Calculated properties

We ran HSE06 on a monoclinic Al1 Au1 Ca1 Mg1(001) slab (#12) (t_film = 15.1 Å) and found that its density of states within about 0.2 eV of the Fermi energy is 0.339 states/eV per atom.

We ran r²SCAN+SOC on hexagonal In1 Pd1 U1 (#189) and found that its density of states within about 0.4 eV of the Fermi energy is 1.177 states/eV per atom, its maximum local spin moment is 2.362 μB and its maximum magnitude of the site-projected orbital moment is 1.290 μB. Experiment gives In1 Pd1 U1 (P-62m) an ordered moment of 1.5 μB (for U, at a low temperature).

We ran HSEsol on the (010) surface of monoclinic wolframite-type CuWO4 (P2/c) (11.0 Å film) (remark: not the ground state) and found that its CBM depth below vacuum is 6.51 eV.

When La substituting for Nd in NdB3O6 (C2/c) (1 in 4) is calculated with mBEEF, the total magnetic moment per cell is 9 μB and the maximum local spin moment is 2.702 μB.

We ran GGA-PBEsol on Hg substituting for Ga in GaBP2 (Pmc21) (1 in 8) and found that its substitutional energy is 1.51 eV.

When neutral Te_Zr (next to 12 Zr) in cubic Te1 Zr7 (#225) (periodic cell with 32 atoms) is calculated with r²SCAN, the density of states within about 0.4 eV of the Fermi energy is 1.033 states/eV per atom.

We ran r²SCAN+D3(BJ)-ATM on monoclinic ordered Sr₂PCl₀.₅Br₀.₅ (#10) and found that its calculated maximum gap around the Fermi energy is 1.757 eV and its calculated E_gap (HOMO-LUMO) is 1.757 eV.

When a hexagonal ordered Sc₂Ga₀.₅Al₀.₅N(112̄0) slab (#187) (t_film = 8.0 Å) is calculated with r²SCAN+SOC, the vacuum work function is 2.75 eV.

We ran r²SCAN on As_Ru in tetragonal O2 Ru1 (#136) (1 out of 8) and found that its substitutional energy is 0.06 eV.

When Hg3Mg6SeS5Te3 (P31m) is calculated with r²SCAN+D3(BJ) (remark: doubtful: it includes the strain energy of another functional's geometry), the ΔE_f is -1.04 eV/atom.

We ran GGA-PBEsol on monoclinic C8 Si5 Ta3 (#6) and found that its density of states within about 0.4 eV of the Fermi energy is 0.351 states/eV per atom.

When Mn substituting for Ni (4-fold site) in Y2RuNi3Si4 (P-4m2) (1 in 12) is calculated with r²SCAN, the density of states within about 0.4 eV of the Fermi energy is 0.386 states/eV per atom, the spin polarization near the Fermi level is -4.82 %, the total magnetic moment per cell is 2.599 μB and the maximum local spin moment is 3.026 μB.

When neutral v_Pd (site 3 of 3) in monoclinic Ni1 Pd3 Si4 (#6) (periodic cell with 32 atoms) is calculated with GGA-PBEsol, the density of states within about 0.4 eV of the Fermi energy is 0.286 states/eV per atom.

When a monoclinic As3 Ga1 In3 N1(010) slab (#8) (t_film = 4.0 Å) is calculated with GGA-PBEsol, the CBM depth below vacuum is 3.69 eV.

We ran GGA-PBEsol on a thin (110)-oriented layer of Ni4 Pd1 (parent-cubic {100} orientation, thickness of about 9 Å, with replacement of the outermost palladium by gold) and found that its density of states within about 0.2 eV of the Fermi energy is 1.621 states/eV per atom, its spin polarization near the Fermi level is -80.61 % and its maximum local spin moment is 0.765 μB.

When a tetragonal Cu1 Sr2(100) slab (#140) (t_film = 11.4 Å) is calculated with N12 (remark: doubtful: it includes the strain energy of another functional's geometry), the γ_surf is 0.49 J/m2.

When Ta substituting for Hf in Cu2HfP2 (P-3m1) (1 in 6) is calculated with HSEsol, the density of states within about 0.4 eV of the Fermi energy is 0.168 states/eV per atom.

When hexagonal Ir2 Ru3 (#187) is calculated with HSE06, the density of states within about 0.4 eV of the Fermi energy is 0.676 states/eV per atom.

We ran r²SCAN+rVV10 on Ni_Cu in chalcopyrite CuAlTe₂ (1 out of 8) (remark: doubtful: the run may have ended in a false, metastable or unconverged electronic or spin state) and found that its maximum local spin moment is 0.722 μB.

When Ag_Pd in tetragonal Ni2 Pd1 Sn1 (#123) (1 out of 8) is calculated with r²SCAN (remark: doubtful: the average over energy may be far from the value at the Fermi level itself, and can even change the other way), the density of states within about 0.4 eV of the Fermi energy is 0.577 states/eV per atom.

When neutral v_Mg (14-fold site) in tetragonal ordered Ba₀.₇₅Sr₀.₂₅Mg (#123) (32-atom supercell, referenced to the pure elements) is calculated with GGA-PBEsol, the ΔE_f is 0.66 eV.

When the (11-20) surface of LaScNi2Si2 (P-3m1) (4.1 Å film) is calculated with PET-OMat-S (machine-learned potential), the γ_surf is 1.32 J/m2.

When the (010) surface of Hf6CN5 (Cmmm) (13.6 Å film) is calculated with r²SCAN, the density of states within about 0.2 eV of the Fermi energy is 0.252 states/eV per atom.

When cubic Ag3 Pt1 (#221) is calculated with GGA-PBEsol, the reflectance at 589 nm is 61.82 %, the index of refraction at 589 nm is 1.940, the absorption index k at 589 nm is 3.418, the index of refraction at 193 nm is 1.200 and the absorption index k at 193 nm is 1.316.

When the (100) surface of CeIr2Ge2 (P4/nmm) (8.4 Å film) is calculated with SOGGA, the density of states within about 0.2 eV of the Fermi energy is 1.142 states/eV per atom and the maximum local spin moment is 0.032 μB.

We ran CAM-B3LYP on NaLiZnO2 (P3m1) and found that its calculated maximum gap around the Fermi energy is 6.618 eV and its calculated E_gap (HOMO-LUMO) is 6.618 eV.

We ran AK13 on hexagonal O4 P1 Tl3 (#173) and found that its calculated maximum gap around the Fermi energy is 3.969 eV and its calculated E_gap (HOMO-LUMO) is 3.969 eV.

We ran PBEsol+D3(BJ) on CsAsF4 (C2) and found that its calculated VBM–CBM gap is 4.62 eV.

We ran LAK on neutral Alᵢ in orthorhombic Al6 As5 Sb1 (#21) (periodic cell with 24 atoms) and found that its calculated maximum gap around the Fermi energy is 0.497 eV and its calculated E_gap (HOMO-LUMO) is 0.000 eV.

We ran HSEsol on a two-dimensional structure of monoclinic In1 S1 Sb1 (#12) (2-layer stack) and found that its calculated minimum direct band gap is 2.064 eV.

When trigonal ordered Hf₁.₅Zr₀.₅Al (#164) is calculated with LDA, the ΔE_f is -0.31 eV/atom.

We ran HSE06 on the (010) surface of NiCu5Al6 (Cmmm) (18.5 Å film) and found that its density of states within about 0.2 eV of the Fermi energy is 0.160 states/eV per atom.